stannite Cu2ZnSnS4 by PET-MAD-S 1.6 (machine-learned potential) → volume 19.9 Å^3/atom [observed: Cu2ZnSnS4 (I-4): volume = 20.02 Å³/atom (293 K, diffraction)]
Ca6SiGeO2 (space group Fm-3m) by GGA-PBEsol (remark: doubtful: the cell and its end members may not have kept one structure) → energy relative to the composition-weighted average of Ca3GeO and Ca3SiO in their Pm-3m forms 0.024 meV/atom
CeNI (space group P4/nmm) by HSE06+D3(BJ) → volume 22.8 Å^3/atom
MgZn2WO6 (space group R3) by r²SCAN → theoretical minimum direct band gap 3.342 eV
TiTe (space group P-6m2) by r²SCAN → c13 68.48 GPa, c33 212.5 GPa, c44 94.15 GPa, isotropic Poisson ratio (VRH) 0.227, longitudinal wave velocity of the polycrystalline aggregate 5.096 km/s, speed of sound (shear waves, polycrystal) 3.027 km/s
Ag1 Co4 Cu1 Ti6 (space group I4/mmm, No. 139) by MACE-MPA-0 (machine-learned potential) → ΘD (elastic) 346.0 K
Co3 Ru1 Zr2 (space group R-3m, No. 166) by SCAN+rVV10 (remark: doubtful: the cells may be in different spin or electronic states, so their differences needn't come from the stated change) → density of electronic states g(E) within roughly 0.2 eV on either side of the Fermi level 1.082 states/eV per atom
Al1 Hg1 K1 S4 Zn1 (space group C2, No. 5) by PBEsol+D3(BJ) (remark: doubtful: it includes the strain energy of another functional's geometry) → energy relative to the composition-weighted average of KHg2AlS4 and KZn2AlS4 in their I222 forms 5.147 meV/atom
Mg1 Rh1 Ru1 Zr1 (space group P4mm, No. 99) by r²SCAN → volume 16.2 Å^3/atom
ordered Ga0.6Al0.4P0.4Sb0.6 (space group R3m, No. 160), constrained to the Ga3Al2P2As3 lattice by HSE → theoretical bandgap energy 0.57 eV
NiCu2Al (space group P4/mmm), on the lattice of TiCu2Al by GGA-PBEsol → directionally averaged resistivity–mean free path product 10.42 10⁻¹⁶ Ω m², ρ0λ within the basal plane 8.881 10⁻¹⁶ Ω m², ρ0λ along c 15.92 10⁻¹⁶ Ω m²
B1 H1 S1 (space group P21/m, No. 11) by vdW-DF3-opt1 (remark: without LO-TO splitting) → highest optical phonon frequency at Γ 2575 cm^-1
P1 Sc4 Se3 (space group Pm-3m, No. 221) by HSE (remark: doubtful) → density of electronic states g(E) within roughly 0.2 eV on either side of the Fermi level 0.465 states/eV per atom
As2 B5 P3 (space group R3m, No. 160) by optB86b-vdW (remark: doubtful: it includes the strain energy of another functional's geometry) → ΔEf -0.25 eV atom⁻¹
C3 W4 (space group Cmmm, No. 65), constrained to the V4C3 lattice by vdW-DF-cx → theoretical bandgap energy 0.00 eV
Nb3W2 (space group I4/mmm) by GGA-PBEsol → volume 16.7 Å^3/atom
Al2 Cu1 V1 (space group P4/mmm, No. 123) by HISS → B0 146 GPa
GaAlO3 (space group R3m), at 1.5 GPa by rev-vdW-DF2 → volume 9.9 Å^3/atom
Bi2 O2 S1 (space group P-3m1, No. 164), biaxially strained by +2% in the (0001) plane by HSE → theoretical minimum direct band gap 2.735 eV, strain-induced change in total energy 6.591 meV/atom, average in-plane stress (tensile positive) 2.792 GPa
Al2 B1 Ir6 (space group Fm-3m, No. 225) by PET-MAD-S 1.6 (machine-learned potential) → volume 13.6 Å^3/atom
Hg2 Pb1 S1 Se1 Te1 (space group P21, No. 4) by GGA-PBEsol (remark: doubtful) → orientationally averaged electronic relative permittivity εr,∞ 11.33, isotropically averaged refractive index n(λ → ∞) 3.365
Zn4InGaO7 (space group P63/mmc) by r²SCAN → volume 11.8 Å^3/atom
Mo1 Pt1 (space group Pmma, No. 51) by DFT-LDA → density of electronic states g(E) within roughly 0.2 eV on either side of the Fermi level 0.737 states/eV per atom, average Fermi velocity 3.695 10⁵ m/s
Sc3Ir2Cu (space group P4/mmm) by HISS → volume 16.8 Å^3/atom